DFT results

BiTiSbO6 (P-31c, trigonal) / HSE / calculated band gap 3.03 eV
CaHgGe (P63/mmc, hexagonal) / r²SCAN / calculated band gap 0.00 eV
WB2Se3S (P3m1, trigonal) / HSE / calculated band gap 2.08 eV
RbNbWO6 (P2, monoclinic) / r²SCAN / calculated band gap 2.59 eV
KAg3O2 (Ibam, orthorhombic) / HSE / calculated band gap 1.75 eV
KHBr2 (I4/mcm, tetragonal) / HSE / calculated band gap 5.54 eV
BaMnSbF (P4/nmm, tetragonal) / HSE / calculated band gap 1.54 eV
Ca2SiC2 (Ibam, orthorhombic) / r²SCAN / calculated band gap 0.59 eV
Zn2SeBr2 (I-4m2, tetragonal) / HSE06+D3 / calculated band gap 3.48 eV
Y2WO6 (P2/c) / HSE / calculated band gap 4.86 eV
RaAgAu (P63/mmc) / r²SCAN / calculated band gap 0.00 eV
Li3RhH4 (Cmcm) / HSE / calculated band gap 1.02 eV
LiAlBr4 (Cmcm, orthorhombic) / rev-vdW-DF2 / calculated band gap 3.75 eV
ScRh3B2 (P-62m, hexagonal) / GGA-PBEsol / calculated band gap 0.00 eV
PbO (P4/nmm) / HSE / calculated band gap 2.23 eV [measured: band gap 1.9 eV (tetragonal alpha-PbO, optical measurement)]
BaGe(AsO4)2 (C2/m, monoclinic) / HSE / calculated band gap 5.09 eV
arsenolite (As4O6) / HSE / calculated band gap 5.40 eV [measured: band gap 4.0 eV (senarmontite type)]
Na23Ba6B30 (Pmmm, orthorhombic) / r²SCAN / calculated band gap 0.00 eV
Ni8Bi8SI (P4, tetragonal) / r2SCAN+rVV10 / calculated band gap 0.00 eV
PtZrSe4 (P-3m1, trigonal) / HSE / calculated band gap 0.36 eV
MgHg3F6 (R32) / DD-r2SCANH with spin-orbit coupling / calculated band gap 5.41 eV
Tl6TeI4 (P4/mnc, tetragonal) / r²SCAN / calculated band gap 1.78 eV
TcIrB4 (Pmm2, orthorhombic) / r2SCAN+rVV10 / calculated band gap 0.00 eV
Li2PbCl6 (R3, rhombohedral) / HSE / calculated band gap 2.71 eV
Ba2LaGaO5 (Ama2, orthorhombic) / DD-r2SCANH with spin-orbit coupling / calculated band gap 6.29 eV
ThTi2O6 (C2/m) / HSE / calculated band gap 4.72 eV
NaSnN (P63mc) / DD-r2SCANH with spin-orbit coupling / calculated band gap 2.02 eV
Ca4YO(BO3)3 (Cm, monoclinic) / r²SCAN / calculated band gap 5.14 eV
Ca2SnGe3Te6 (Pm) / rev-vdW-DF2 / calculated band gap 0.83 eV
Zr2HS3Br3 (Cm) / GW (G0W0@r2SCAN) / calculated band gap 2.63 eV
LiAlS2 (I-42d) / HSE / calculated band gap 4.59 eV
LiGaSiO4 (I-4, tetragonal) / HSE / calculated band gap 6.20 eV